First-principles data

Y2Ir2In [Immm], biaxially strained by -1.5% in the (100) plane by HSE06 hybrid DFT → cell volume per atom 21.0 Å^3/atom
NiBiIn4 [P4/mmm] by r²SCAN+rVV10 → cell volume per atom 24.9 Å^3/atom
Cd2Cl3Br [Pmm2] by PET-OMat-S+D3(BJ) (machine-learned potential) → cell volume per atom 26.8 Å^3/atom
PbZn3Te4 [R3m] by r2SCAN meta-GGA → cell volume per atom 32.4 Å^3/atom
Mg2B3 [C2/m] by MACE-MPA-0 (machine-learned potential) → cell volume per atom 13.4 Å^3/atom
Lu2Mn3NiSi4 [C222] by HSE06 hybrid DFT (remark: doubtful) → cell volume per atom 16.6 Å^3/atom
Cu2HgBrCl2I [P1] by PET-OMAD-S (machine-learned potential) → cell volume per atom 26.4 Å^3/atom
NaLi2N [I-4m2] by DFT (PBEsol) → cell volume per atom 14.0 Å^3/atom [lab value: NaLi2N (Cmmm): volume 13.53 Å³/atom (diffraction)]
Cu2InAlS4 [I-42m] by PBEsol+U → cell volume per atom 19.4 Å^3/atom
NaAuTe [P6_3mc] by PBEsol+D3(BJ) (remark: doubtful: it relaxed to a cell whose proportions differ from the given one's by over 8%) → cell volume per atom 22.4 Å^3/atom [lab value: NaAuTe (P63/mmc): volume 25.54 Å³/atom (diffraction)]
Ga3AlBP5 [Imm2] by GFN1-xTB (tight binding) → cell volume per atom 20.1 Å^3/atom
AgF2H [P6_3/mmc] by r²SCAN+D3(BJ) → cell volume per atom 13.8 Å^3/atom
Al3PSb2 [I-4m2] by vdW-DF-C09 → cell volume per atom 26.5 Å^3/atom
Cu2ZnZrS2Te2 [Fmm2], under an applied pressure of 4 GPa by DFT (PBEsol) → cell volume per atom 20.5 Å^3/atom
Zr3BN [R32] by DFT (PBEsol) → cell volume per atom 15.1 Å^3/atom
LaGaAl [C2/m] by MACE-MPA-0 (machine-learned potential) → cell volume per atom 23.5 Å^3/atom
Mg2CdHgZn2Te6 [P2] by PET-OMat-S (machine-learned potential) → cell volume per atom 29.8 Å^3/atom
cinnabar-type HgSe, biaxially strained by -1.5% in the (11-20) plane by rVV10 → cell volume per atom 27.1 Å^3/atom [lab value: unstrained HgSe (F-43m): volume 28.15 Å³/atom (diffraction)]
MgS [P6_3mc] by DFT (PBEsol) → cell volume per atom 22.6 Å^3/atom [lab value: MgS (Fm-3m): volume 17.61 Å³/atom (diffraction)]
Sc2O [P63mc] by r²SCAN+D3(BJ)-ATM → cell volume per atom 15.4 Å^3/atom
LiSrIrH6 [F-43m] by DFT-LDA → cell volume per atom 10.2 Å^3/atom
Mg5HgS2Se2Te2 [P1] by PET-OMAD-S (machine-learned potential) → cell volume per atom 27.4 Å^3/atom
LaAu2Cd [Fm-3m] by PET-OMat-S (machine-learned potential) → cell volume per atom 23.6 Å^3/atom
Sc2Ru3In [Cmmm] by r2SCAN meta-GGA → cell volume per atom 16.3 Å^3/atom